Simulation summary

rubidium manganese oxide Rb3MnO3 in #14
functional: PBE+U
volume per atom: 21.5 Å3/atom

HfZr3O8 in I-42m
functional: PET-OMAD-S (machine-learned potential)
volume per atom: 11.0 Å3/atom

Pb2SnTi3O9 in P-3m1
functional: PBEsol
B0: 191 GPa

PZT 50/50 in #38
functional: MS2
calculated band gap: 2.81 eV

Mo2SSe3 in P2/m
functional: HSE06@PBE
calculated minimum vertical band gap: 1.669 eV

Ru4Ge3C in #146
functional: PBE
volume per atom: 13.9 Å3/atom

KCrSSe in #160
functional: PET-OMat-S (machine-learned potential)
B0: 49 GPa

Sn2Si3GeN8 in #6
functional: r2SCAN
lattice parameter a: 7.920 Å
b-axis length: 3.091 Å
unit-cell edge length c: 8.060 Å
volumetric mass density: 4.824 g/cm³
avg. NN distance rNN: 1.800 Å
β angle of the conventional unit cell: 117.9 degrees

CrPSe4, sheet, +2.4% biaxial strain in its plane
functional: PBEsol
maximum site-projected spin moment: 2.696 Bohr magnetons
strain-induced change in total energy: 7.870 meV/atom
mean in-plane stress (σxx + σyy)/2 (negative in compression): 1.439 N/m

NbAg intermetallic in #123
functional: PBEsol
electronic density of states near the Fermi level (within about 0.2 eV): 0.912 states/eV per atom
⟨vF⟩: 5.545 10⁵ m/s

Al3NAsSb in P3m1
functional: PET-MAD-S 1.6 (machine-learned potential)
remark: without LO-TO splitting
top zone-centre optical mode: 727 1/cm

trigonal tellurium, under uniaxial strain of +1.6% in the [1-100] direction
functional: SevenNet-l3i5 (machine-learned potential)
remark: without LO-TO splitting
top zone-centre optical mode: 102 1/cm
experiment: unstrained Te (P3121): highest zone-centre phonon 141.2 cm⁻¹ (powder, Raman)

SnWO5 in I4mm, at 6 GPa
functional: r2SCAN
volume per atom: 17.6 Å3/atom

α-molybdenum disilicide
functional: PET-MAD-S 1.6 (machine-learned potential)
volume per atom: 13.3 Å3/atom
experiment: volume 13.42 Å³/atom (diffraction)

HfNbSi2O8 in #119
functional: PBE
remark: without LO-TO splitting
top zone-centre optical mode: 1005 1/cm

CoCdSb2S2 in Pm, -3% biaxial strain in the (001) plane
functional: LDA
calculated band gap: 0.00 eV

cadmium lead telluride CdPbTe2 in #115
functional: PET-OMAD-S (machine-learned potential)
formation enthalpy: -0.20 eV per atom

thallium lead selenide Tl2PbSe3 in #12
functional: rSCAN
remark: doubtful: it includes the strain energy of another functional's geometry
formation enthalpy: -0.43 eV per atom

cesium strontium chloride in #63, -0.75% biaxial strain parallel to (100)
functional: PBEsol
volume per atom: 32.7 Å3/atom

tin silicide SnSi3 in #156
functional: PET-OMat-S (machine-learned potential)
formation enthalpy: 0.15 eV per atom

barium lanthanum cobalt oxide BaLaCo2O6 in #123, magnetic ordering: ferromagnetic
functional: LDA+U
remark: doubtful
magnetic moment per atom: 0.56 μB/atom
experiment: Ba0.5La0.5CoO3 (P4/mmm): saturation moment per atom 0.4 μB (5 K, SQUID magnetometry)

LaCu2 intermetallic in #191
functional: WC
volume per atom: 20.0 Å3/atom
experiment: volume 20.81 Å³/atom (diffraction)

TaWCo3Cu intermetallic in #160, +1% equibiaxial strain in (0001), other strain components zero
functional: EAM (force field)
strain-induced change in total energy: 3.613 meV/atom
average in-plane stress (σxx + σyy)/2 (tensile > 0): 4.368 GPa

BiSbSeTe2, sheet
functional: LDA
formation enthalpy: -0.17 eV per atom